compound; space group; system; method; remark; result; observed
IrPd2Ni5Si8; Pm; -0.75% uniaxial strain along [100]; DFT (PBE); -; "unit cell dimension a 5.282 Å; unit cell dimension b 3.422 Å; cell length c 11.73 Å; crystallographic density D_x 7.233 g/cm3; average nearest-neighbor distance 2.334 Å; shortest bond length from Ir to its first coordination sphere 2.397 Å"; -
Sb2Te3; -; 2D slab; DFT (PBEsol); -; "average nearest-neighbor distance 3.013 Å; thickness t measured between outermost atomic centres 7.343 Å; unit cell dimension a 4.239 Å; ⟨d⟩ from the Sb site to its 6 NNs 3.061 Å"; -
MgZnSe2; R3m; -; HSE06+D3(BJ)-ATM+SOC; -; theoretical direct band gap 2.626 eV; -
ZnPbTe2; -; 2D slab; GLLB-SC; -; theoretical direct band gap 2.089 eV; -
Ru2HfSrGe2; No. 31; uniaxially strained by +2% along [010]; AM05; -; density of electronic states g(E) within roughly 0.4 eV on either side of the Fermi level 0.608 states/eV per atom; -
Hg5Se4Te; No. 119; -; PET-OMat-S+D3(BJ) (machine-learned potential); -; formation energy -0.14 eV atom⁻¹; -
AlGaLa2O6; No. 12; -0.5% biaxial strain parallel to (001); DFT (LDA); doubtful; harmonic mean of the directional hole effective masses 1.193 mₑ; -
In; Im-3m; -; PET-OMat-S (machine-learned potential); -; average volume per atom 27.7 Å^3/atom; In (I4/mmm): volume 25.49 Å³/atom (diffraction)
MoW2SnS8; No. 156; -; r2SCAN+D3(BJ); doubtful: the gap is so narrow that the bands may be crossed or inverted; theoretical VBM–CBM gap 0.10 eV; -
Mg5ZnO6; P2/m; -; RPBE; doubtful: it includes the strain energy of another functional's geometry; formation energy -2.40 eV atom⁻¹; -
MoWS4; No. 187; -1% biaxial strain parallel to (0001); GW (G0W0 from PBE); -; theoretical VBM–CBM gap 1.31 eV; unstrained MoWS4 (alloy, P63/mmc): band gap 1.4 eV (photoluminescence at ambient conditions)
ZrGe3O8; No. 65; -; rigid-ion Morse (force field); -; "Hill shear modulus 150.4 GPa; E_Hill 381.9 GPa; Poisson's ratio from the Hill-averaged bulk and shear moduli 0.269; isotropic aggregate V_P 8.976 km/s; polycrystalline shear wave velocity 5.043 km/s; Debye temperature from elastic constants 769.7 K"; -
Sn3MgO4; No. 123; -; DFT (PBE); -; average volume per atom 17.7 Å^3/atom; -
Zr3GeO8; No. 71; -; rigid-ion Morse (force field); -; "Hill shear modulus 115.9 GPa; E_Hill 302.8 GPa"; -
Sr3CdF8; Pm-3m; -; DFT (PBE); -; formation energy -3.48 eV atom⁻¹; -
NbTaP2; No. 44; ε_biax = -3% in the (010) plane, all other strains zero; DFT (PBEsol); -; frequency of the lowest Γ-point optical mode (negative values denote imaginary frequencies) 177.2 cm^-1; -